## CoHfBe$_2$ (#225)
GGA-PBEsol results
remark: without LO-TO splitting
top optical phonon: 541 cm⁻¹

## CrCo$_4$SiO$_8$ (#5)
PBE+U results
largest spin moment on one atom: 2.700 μB

## Mn$_3$CrO$_8$ (#12)
GGA-PBE results
density of states within about 0.4 eV of the Fermi level: 0.291 states/eV per atom
spin polarisation near the Fermi level: -44.31 %
largest spin moment on one atom: 2.528 μB

## ScY2AlO6 (R3)
MS2 results
calculated smallest direct gap: 5.002 eV

## SnGeS$_2$Se$_2$ (#6), +0.8% uniaxial strain along [001]
PET-OMAD-S+D3(BJ) (machine-learned potential) results
energy relative to the unstrained cell: 0.449 meV/atom
uniaxial stress, positive in tension: 0.835 GPa

## HfSi$_3$C$_4$ (#156), at 20 GPa
GGA-PBEsol results
calculated band gap: 0.9 eV

## CoPt2Ni (Pmmm), -1.5% biaxial strain in the (001) plane
SevenNet-l3i5 (machine-learned potential) results
energy relative to the unstrained cell: 7.657 meV/atom
mean in-plane stress, positive in tension: -6.132 GPa

## PtSnSe$_4$, atomically thin sheet
PBE0@PBE results
electron affinity: 4.2 eV

## WZ GaAs
GFN1-xTB (tight binding) results
elastic constant C44: 24.35 GPa

## Al$_5$Ta (#167)
GGA-PBE results
density of states within about 0.4 eV of the Fermi level: 0.273 states/eV per atom

## Zr2GaBiTe2 (P-4m2)
MACE-MPA-0 (machine-learned potential) results
elastic constant C44: 53.92 GPa
Poisson's ratio (Hill average): 0.252
longitudinal speed of sound in a polycrystal: 4.168 km/s
transverse speed of sound in a polycrystal: 2.400 km/s
elastic Debye temperature: 275.3 K

## Ta$_2$AgLaO$_7$ (#119), -3% uniaxial strain along [110]
GGA-PBEsol results
mean transverse strain: 1.131 %

## Sn$_4$Se$_5$S$_3$ (#8), +1% biaxial strain in the (010) plane
GGA-PBEsol results
calculated smallest direct gap: 0.207 eV

## SrHg (Pm-3m)
PBEsol+D3(BJ) results
volume: 29 Å³ per atom
measured: volume 30.93 Å³/atom (diffraction)

## CrTiN$_2$ (#156)
GGA-PBEsol results
energy of formation: -1.2 eV per atom

## W2GeSi3 (Amm2), +1.6% biaxial strain in the (001) plane, other dimensions held
PET-OMat-S (machine-learned potential) results
energy relative to the unstrained cell: 10.21 meV/atom
mean in-plane stress, positive in tension: 7.035 GPa

## LaCuS2 (P21/c)
GGA-PBE results
mean electron mass: 0.50 electron masses

## Cd$_5$S$_4$Se (#160), at 6 GPa
rev-vdW-DF2 results
calculated band gap: 0.8 eV

## TiHf$_2$Se$_3$Te$_3$, atomically thin sheet, +1% biaxial strain in its plane
GGA-PBE results
work function: 5.0 eV

## CdHgEu$_2$ (#225), on the lattice of Eu2HgIn
GGA-PBE results
remark: doubtful
density of states within about 0.2 eV of the Fermi level: 1.347 states/eV per atom
spin polarisation near the Fermi level: 59.61 %

## MoWSe$_4$, atomically thin sheet
GGA-PBE results
calculated band gap: 1.5 eV

## Al$_4$Ir$_2$Ru$_2$Mo (#156)
CHGNet 0.3.0 (machine-learned potential) results
volume: 17 Å³ per atom

## Pb8S3Se5 (Pmmm)
r²SCAN results
volume: 28 Å³ per atom

## InAuO (Cmme)
rSCAN results
remark: doubtful
density of states within about 0.2 eV of the Fermi level: 0.078 states/eV per atom